How well do first-principles methods describe Dy2CoGa8 (P4/mmm)?

Lattice constant c
- expt.: 11.027 Å (tetragonal Ho2CoGa8 type, powder XRD)
- calculated, DFT-PBE: 11.13 Å

Lattice constant a
- expt.: 4.222 Å (Ho2CoGa8 type)
- expt.: 4.231 Å (tetragonal Ho2CoGa8 type, powder XRD)
- calculated, DFT-PBE: 4.239 Å